r²SCAN+rVV10 run on indium(III) selenide (R3̄c, No. 167) (remark: without LO-TO splitting) finished: highest zone-center phonon = 216 cm⁻¹; vs expt.: In2Se3 (3-layer polytype, R3m): highest zone-centre phonon = 250 cm⁻¹ (295 K, micro-Raman)
r²SCAN+U and HSE06 run on NbVO₄ (P2₁/c, No. 14) finished: electronic permittivity = 5.94, ionic permittivity = 47.9, refractive index = 2.44, birefringence = 0.069, reflectance below the gap = 0.175, electronic polarisability = 9.65 Å³ per formula unit
r²SCAN+U run on SmVO₃ (Pnma, No. 62) finished: mean phonon frequency (Sm) = 134 cm-1, mean phonon frequency (V) = 310 cm-1, mean phonon frequency (O) = 420 cm-1
HSE06+SOC run on CaZrO3 (R3c), holes finished: highest power factor over relaxation time (300 K) = 32 ×10¹⁰ W/(m K² s), highest power factor over relaxation time (600 K) = 38 ×10¹⁰ W/(m K² s), highest power factor over relaxation time (900 K) = 39 ×10¹⁰ W/(m K² s)
r2SCAN run on YNb₃S₆ (P6₃/mcm, No. 193) finished: isochoric specific heat at 298 K = 0.386 J/(g K)
r²SCAN+rVV10 and r²SCAN run on BiS2 (P21) finished: electron Frohlich coupling = 0.742, electron polaron binding = 19 meV, electron polaron mass = 0.29 m_e, hole Frohlich coupling = 1.24, hole polaron binding = 31 meV, hole polaron mass = 0.94 m_e
r²SCAN+rVV10 run on NaBaSbS₃ (P2₁/c, No. 14) finished: computed least direct gap with spin-orbit coupling = 2.22 eV
HSE06+SOC run on hexalithium uranate (R3̄m, No. 166), valence-band holes finished: highest power factor over relaxation time (300 K) = 7.6 ×10¹⁰ W/(m K² s), highest power factor over relaxation time (600 K) = 19 ×10¹⁰ W/(m K² s), highest power factor over relaxation time (900 K) = 23 ×10¹⁰ W/(m K² s)
HSE06+SOC run on Cu₂Ga₂Te₃S (C2, No. 5) finished: undoped conductivity over relaxation time (900 K) = 0.0011 ×10¹⁸ per Ω m s
HSE06+SOC run on LaY₂In₃Te₆ (C2/m, No. 12) finished: undoped Seebeck coefficient with scattering by density of states (300 K) = 459 μV/K, undoped Seebeck coefficient with scattering by density of states (600 K) = 236 μV/K, undoped Seebeck coefficient with scattering by density of states (900 K) = 167 μV/K
r2SCAN run on TiMnRhSi (F4̄3m, No. 216) finished: largest longitudinal e = 0.70 C/m², largest longitudinal d = 2.8 pC/N, largest shear d = 4.8 pC/N, size of hydrostatic d = 0.0 pC/N, largest longitudinal g = 5.9 mV m/N, largest thickness coupling k2 = 0.3 %
HSE06+SOC run on Mg₂HgTe₃ (Cc, No. 9), valence-band holes finished: Seebeck coefficient at 300 K (doping 1e+18 per cm³) = 506 μV/K, Seebeck coefficient at 300 K (doping 1e+19 per cm³) = 311 μV/K, Seebeck coefficient at 300 K (doping 1e+20 per cm³) = 138 μV/K, Seebeck coefficient at 300 K (doping 1e+21 per cm³) = 41 μV/K